{"compound": "RbNbMo2Te3", "space_group": "P2_1/m, No. 11", "method": "r2SCAN", "volume [Å3/atom]": 29.5}
{"compound": "Cs2AgF4", "space_group": "Cmce, No. 64", "method": "r2SCAN+rVV10", "volume [Å3/atom]": 20.6, "observed": "Cs2AgF4 (I4/mmm): volume = 21.27 Å³/atom (diffraction)"}
{"compound": "NaAuSe", "space_group": "Fddd, No. 70", "method": "r2SCAN+rVV10", "volume [Å3/atom]": 25.0}
{"compound": "Tl2CoF4", "space_group": "I4/mmm, No. 139", "method": "r2SCAN", "volume [Å3/atom]": 16.8}